Crystal & Symmetry & System & Theory & Remark & Result & lab value \\
\hline
W3NbC4 & Cmm2 & - & PET-MAD-S 1.6 (machine-learned potential) & - & volume 11 Å^3/atom & - \\
AgCaIn$_{2}$ & No. 63 & - & PET-OMat-S (machine-learned potential) & - & B$_{0}$ 44 GPa & - \\
Ag2LaCu & F-43m & - & DFT-PBEsol & - & D(E) averaged from about 0.2 eV below to about 0.2 eV above E$_{F}$ 0.607 states/eV per atom; average electron speed at the Fermi level 4.606 10⁵ m/s & - \\
ScMnCuPt & F-43m & - & DFT-PBEsol & - & computed E$_{gap}$ 0.0 eV & - \\
Ni$_{2}$W & No. 71 & - & RPA@PBEsol & doubtful: it includes the strain energy of another functional's geometry & formation enthalpy 0.0 eV atom⁻¹ & - \\
Mo$_{2}$SSe$_{2}$Te & No. 156 & - & DFT (LDA) & - & volume 20 Å^3/atom & - \\
CdHg$_{4}$MgTe$_{6}$ & No. 156 & under biaxial strain of +1.5% in the (0001) plane & PET-OMat-S (machine-learned potential) & - & volume 37 Å^3/atom & - \\
silicon carbide & No. 44 & under biaxial strain of +1.5% in the (001) plane & DFT-PBEsol & - & volume 12 Å^3/atom & unstrained SiC (R3m): volume 10.33 Å³/atom (diffraction) \\
powellite (calcium molybdate) & - & under biaxial strain of +1% in the (110) plane & DFT (LDA) & - & volume 12 Å^3/atom & unstrained CaMoO4 (I41/a): volume 12.98 Å³/atom (diffraction) \\
Ag$_{9}$Li & No. 123 & - & PET-OMat-S (machine-learned potential) & - & C44 35.68 GPa; Voigt-Reuss-Hill Poisson ratio ν$_{VRH}$ 0.368; longitudinal sound speed in the polycrystalline material 3.261 km/s; transverse acoustic velocity v$_{T}$ in polycrystalline form 1.490 km/s; Debye temperature from elastic constants 192.7 K & - \\
CdPd$_{2}$V & No. 123 & at the lattice parameters of MgVPd$_{2}$ & DFT-PBEsol & - & D(E) averaged from about 0.2 eV below to about 0.2 eV above E$_{F}$ 0.748 states/eV per atom; average electron speed at the Fermi level 3.907 10⁵ m/s; polarization-averaged intraband plasma energy 5.166 eV; intraband plasma energy for polarisation parallel to the basal plane 5.021 eV; free-carrier plasma energy in the c direction 5.443 eV; ⟨ρλ⟩ (orientational average) 9.261 10⁻¹⁶ Ω m² & - \\
akimotoite (magnesium metasilicate) & No. 148 & - & DFT-r2SCAN & doubtful: two programs disagree under PBEsol & extraordinary minus ordinary refractive index -0.029 & MgSiO3 (enstatite, Pbca): size of the birefringence 0.009 (single crystal, at 589 nm, natural mineral, gamma minus alpha) \\
Hf$_{3}$Ir$_{4}$Ti & No. 44 & under biaxial strain of -0.5% in the (100) plane & DFT-PBEsol & - & softest optical mode frequency at q = 0 (negative if unstable) 68.20 cm-1 & - \\
Ag$_{2}$Ga$_{2}$LaSr & No. 164 & +2.4% [11$\bar{2}$0] uniaxial strain & PET-OMAD-S (machine-learned potential) & - & softest optical mode frequency at q = 0 (negative if unstable) 67.57 cm-1 & - \\
GaInS$_{3}$ & No. 36 & - & HSE06+D3(BJ) & - & volume 21 Å^3/atom & - \\
GaAlSe3 & Cc & - & SevenNet-0 (machine-learned potential) & - & formation enthalpy -0.7 eV atom⁻¹ & - \\
MgS$_{4}$Zn$_{3}$ & No. 160 & at the lattice parameters of MgZn$_{3}$Se$_{4}$ & DFT-PBEsol & - & computed E$_{gap}$ 1.6 eV & Zn0.75Mg0.25S (alloy, P63mc): band gap 3.95 eV (film, 300 K, optical transmission) \\
MnGe2SeTe2 & P3m1 & - & DFT (LDA) & not the ground state & net spin moment 0.8 μB/atom & - \\
CdHg$_{2}$MgS$_{4}$ & No. 156 & at the lattice parameters of MgCdHg$_{2}$Se$_{4}$ & DFT-HSE06 & - & computed E$_{gap}$ 1.0 eV & - \\
AgHfTi & No. 129 & - & HISS+SOC & - & volume 19 Å^3/atom & - \\
Nb$_{3}$Ni & No. 223 & - & DFT-PBEsol & - & softest optical mode frequency at q = 0 (negative if unstable) 118.2 cm-1; electron-phonon mass enhancement parameter λ 0.959; electron mean free path at room temperature 1.606 nm & - \\
Ga$_{4}$S$_{3}$Te & No. 156 & - & PBEsol+D3(BJ) & doubtful: the gap is so narrow that the bands may be crossed or inverted & computed E$_{g}$^dir 0.144 eV & - \\
Br$_{6}$K$_{2}$Th & No. 162 & - & MS-B86bl & doubtful: it includes the strain energy of another functional's geometry & formation enthalpy -1.8 eV atom⁻¹ & - \\
Rb2H2Te & C2/c & - & DFT-PBEsol & - & softest optical mode frequency at q = 0 (negative if unstable) -109.8 cm-1; average electronic part of the relative permittivity 3.658; long-wavelength index of refraction (isotropic average) 1.913 & - \\